{"formula": "IrSiO4", "sg": "P21", "xc": "r²SCAN", "remark": "the magnetic order is undecided", "magnetic moment per atom [μB/atom]": 0.02}
{"formula": "K2MoO3(O2)", "sg": "P1", "case": "nonmagnetic calculation", "xc": "r2SCAN+rVV10", "calculated E_gap [eV]": 3.18}
{"formula": "CuGa3P2S2", "sg": "P-4m2", "case": "light: 638, lifetime: 1, gap: HSE06, bands: semilocal", "xc": "a photovoltaic cell's simulation (drift-diffusion, with HSE06's gap and AMSET on r2SCAN's bands)", "monochromatic cell efficiency η at 638 nm [%]": 46.0, "Voc under 638 nm laser irradiation [V]": 1.39, "Jsc/Pin (638 nm laser) [mA/W]": 442, "fill factor (FF) under a 638 nm laser [%]": 75}
{"formula": "orthorhombic LaTiO3", "sg": "Pnma", "expt.": "ordered moment 0.46 μB (orthorhombically distorted perovskite, for Ti, neutron scattering); LaTiO3 (phase not stated): saturation moment per atom 0.0014 μB (polycrystal, 4.2 K, weak ferromagnet, approximate value)", "xc": "HSE06", "highest magnetic moment on any atom [μB]": 0.64, "saturation magnetization [T]": 0.00, "E(lowest non-FM order) − E(FM) [meV per magnetic atom]": -10}
{"formula": "S", "sg": "P3221", "expt.": "S (Fddd): volume 26.15 Å³/atom (293 K, diffraction)", "xc": "r2SCAN+D4", "average volume per atom [Å³/atom]": 24.3}
{"formula": "CrSeI", "sg": "Pmmn", "xc": "r2SCAN+rVV10", "ΔHf [eV atom⁻¹]": -0.74}
{"formula": "BaMn3Se4", "sg": "Cm", "xc": "r²SCAN", "highest magnetic moment on any atom [μB]": 4.25, "saturation magnetization [T]": 0.00, "E(lowest non-FM order) − E(FM) [meV per magnetic atom]": -130}
{"formula": "BiSbSe4", "sg": "C2/m", "xc": "r2SCAN+rVV10", "calculated density [g cm⁻³]": 6.46, "formation energy ΔEcp relative to the most competing phases [meV per atom]": 14, "crystal binding energy relative to isolated atoms [eV atom⁻¹]": 2.98}
{"formula": "Ag2TaSbO6", "sg": "Pmn21", "xc": "r2SCAN+rVV10", "average volume per atom [Å³/atom]": 13.7}
{"formula": "CoSnO4", "sg": "P-1", "xc": "r2SCAN+U+rVV10", "highest magnetic moment on any atom [μB]": 0.89, "saturation magnetization [T]": 0.00, "E(lowest non-FM order) − E(FM) [meV per magnetic atom]": -4}
{"formula": "L10 MnGa", "case": "(101) slab", "xc": "r²SCAN", "electron work function [eV]": 4.54}
{"formula": "Zr3VO", "sg": "Pm-3m", "xc": "r²SCAN", "calculated density [g cm⁻³]": 6.41, "formation energy ΔEcp relative to the most competing phases [meV per atom]": 161, "crystal binding energy relative to isolated atoms [eV atom⁻¹]": 5.97, "Fermi-level density of states [per eV per atom]": 0.57}
{"formula": "Bi2O3", "sg": "Ama2", "expt.": "Bi2O3 (P21/c): band gap 2.8 eV (approximate)", "xc": "HSE06 with spin-orbit coupling", "calculated E_gap [eV]": 3.76}
{"formula": "Cs2BaTiSe5", "sg": "P21", "xc": "rev-vdW-DF2", "ΔHf [eV atom⁻¹]": -1.36}
{"formula": "YCu2O4", "sg": "C2/c", "xc": "r2SCAN+U", "maximal altermagnetic spin-splitting energy [eV]": 0.15, "average altermagnetic spin splitting [eV]": 0.034, "energy of the lowest non-altermagnetic order relative to the lowest altermagnetic order [meV per magnetic atom]": 1.5}
{"formula": "CrPoBr", "sg": "P21/m", "xc": "r2SCAN+rVV10", "ΔHf [eV atom⁻¹]": -0.61}
{"formula": "RbPbCl3", "sg": "Cmcm", "xc": "an optimally tuned hybrid (PBE-based)", "tuned short-range Fock exchange fraction α [%]": 41.6, "WF spread Ω for the orbital used to tune the hybrid [Å²]": 1.48}
{"formula": "Mn2ZnAl", "sg": "Fm-3m", "xc": "r²SCAN", "formation energy ΔEcp relative to the most competing phases [meV per atom]": 44, "Fermi-level density of states [per eV per atom]": 0.50}
{"formula": "YZn2MoO6", "sg": "Pca21", "xc": "r²SCAN", "average volume per atom [Å³/atom]": 12.1}
{"formula": "Ni2TeS2", "sg": "P-6m2", "xc": "r2SCAN+rVV10", "magnetic moment per atom [μB/atom]": 0.00}
{"formula": "Hf2SnO2", "sg": "I4/mmm", "xc": "r²SCAN", "magnetic moment per atom [μB/atom]": 0.00}
{"formula": "KAu3GeS4", "sg": "C2/c", "xc": "r²SCAN", "average volume per atom [Å³/atom]": 26.7}
{"formula": "Co3Ge", "sg": "P63/mmc", "case": "double counting: fixed, bands: pbesol, kelvin: 600", "xc": "PBEsol+DMFT at 600 K with a fixed double counting", "magnetic-ion character at the poorer band edge in DMFT, set to 0 if gapless or if a wide band determines the gap [%]": 0.00}
{"formula": "KMnO2", "sg": "I-42d", "xc": "r²SCAN", "magnetic moment per atom [μB/atom]": 0.00}
{"formula": "BeSn2N2", "sg": "P63/mmc", "xc": "r2SCAN+rVV10", "average volume per atom [Å³/atom]": 18.0}
{"formula": "Co3ZnC", "sg": "Pm-3m", "xc": "r²SCAN", "ΔHf [eV atom⁻¹]": 0.10}
{"formula": "phi-Mn3Al10", "expt.": "density 3.708 g/cm³ (X-ray)", "xc": "r²SCAN", "calculated density [g cm⁻³]": 3.75, "crystal binding energy relative to isolated atoms [eV atom⁻¹]": 3.72, "Fermi-level density of states [per eV per atom]": 0.333}
{"formula": "NaY3Fe4Sn12", "sg": "Pm-3n", "xc": "r²SCAN", "highest magnetic moment on any atom [μB]": 2.32, "saturation magnetization [T]": 0.00, "unsigned degree of spin polarisation at EF [%]": 0.00, "E(lowest non-FM order) − E(FM) [meV per magnetic atom]": -88}
{"formula": "rock salt HfN", "sg": "Fm-3m", "xc": "r²SCAN", "magnetic moment per atom [μB/atom]": 0.00}
{"formula": "In2UO6", "sg": "P321", "xc": "HSE06", "calculated E_gap [eV]": 3.78}
{"formula": "CuSi2", "sg": "P-3", "xc": "r²SCAN", "magnetic moment per atom [μB/atom]": 0.00}
{"formula": "VS", "sg": "Pmmn", "xc": "r²SCAN", "bulk modulus B [GPa]": 91}